Calculated properties

MnP-type PtGe [Pnma], (011) surface; RPBE; ΔE_H (RPBE): -0.03 eV; ΔE_O (RPBE): 1.22 eV; hydrogen adsorption energy minus oxygen adsorption energy calculated with the RPBE functional: -1.25 eV
Sr2PO3N [Pnma], point defect F_O; the study of a defect in HSE06 (with r2SCAN's lattice and size correction); defect acceptor ionization energy EA − EV calculated with HSE06: 3.07 eV; deepest defect transition level measured from the nearer of the VBM and CBM (HSE06): 2.16 eV; F donor level below the conduction band minimum (HSE06): 2.16 eV
Hf4C3N [R-3m], (01-18) face; r2SCAN; surface energy: 1.81 J/m²
ScGe [Cmcm], (111) surface; r2SCAN+rVV10; work function Φ: 4.21 eV
Pd3Bi2S2 [I2_13]; r2SCAN+rVV10; heat of formation: -0.40 eV/atom
ZnCo3Fe8O16 [Cm]; r2SCAN+U; heat of formation: -1.62 eV/atom
Cu2CdSiSe3S [Pmn21]; HSE06; calculated smallest valence-to-conduction band separation at the same k-point: 1.88 eV; calculated band-gap energy (incl. SOC): 1.85 eV
KHC5O4S2 [P2_1/c], (001) face; r2SCAN; surface energy: 0.13 J/m²
Mo6GaGe [Pm-3], (111) face; r2SCAN; work function Φ: 4.12 eV
Sr3Sn2O7 [Cmc2_1]; r2SCAN, from the elastic constants; longitudinal sound velocity vl (polycrystalline average): 6.13 km s⁻¹; S-wave velocity VS of the polycrystalline aggregate: 3.31 km s⁻¹; ΘD (elastic): 454 K
Cs7SrPd4I24 [Fmm2]; HSEsol; magnetic moment per atom: 0.03 μ_B/atom
Ti4TaAl3 [I4/mcm], (101) face; r2SCAN; work function Φ: 3.99 eV
epsilon-Cu3Sb [Pmmn]; r2SCAN; heat of formation: 0.10 eV/atom; vs lab value: Cu3Sb (phase not stated): formation enthalpy = -2.5 kcal/mol (298 K)
Cu2InS3 [Fdd2]; HSE06; mean atomic volume: 20.1 Å³/atom
Cu5Au6 [Immm], (001) face; RPBE; work function Φ: 4.70 eV
Cd5Te4S [R3m]; DD-r2SCANH with spin-orbit coupling; calculated bandgap energy: 1.12 eV
Hf2CuN [Cmcm]; PBEsol; bulk modulus B: 183 GPa
rutile SnO2 [P4_2/mnm]; r2SCAN; STH binding energy: 0.19 eV; position of the hole polaron level relative to the valence band edge: 1.11 eV
InGaN2 [Pmc2_1]; DD-r2SCANH with spin-orbit coupling; calculated bandgap energy: 1.79 eV; vs lab value: In0.5Ga0.5N (alloy, wurtzite, P63mc): band gap = 1.75 eV (film, 295 K, optical absorption)
Y5ThN6 [C2/m]; r2SCAN; specific surface energy of the easiest face in its most favourable termination: 1.13 J/m²; Φ (lowest-energy face, lowest-energy termination): 1.69 eV
Cu3Ga3Te4Se2 [C2]; r2SCAN+rVV10; Eb (hydrogenic donor): 6.3 meV; effective Bohr radius of a hydrogenic donor: 87.0 Å; ε_static (point-charge screening): 13.1
ZrPdSn [Pnma]; r2SCAN; lowest E_f (antisite pair): 2.37 eV
marcasite LiO2 [Pnnm], neutral point defect V_Li, Li-rich; r2SCAN; formation enthalpy: 3.72 eV
Ag2GeO3 [P212121]; DD-r2SCANH with spin-orbit coupling; calculated bandgap energy: 1.75 eV; vs lab value: Ag2GeO3 (phase not stated): band gap = 1.8 eV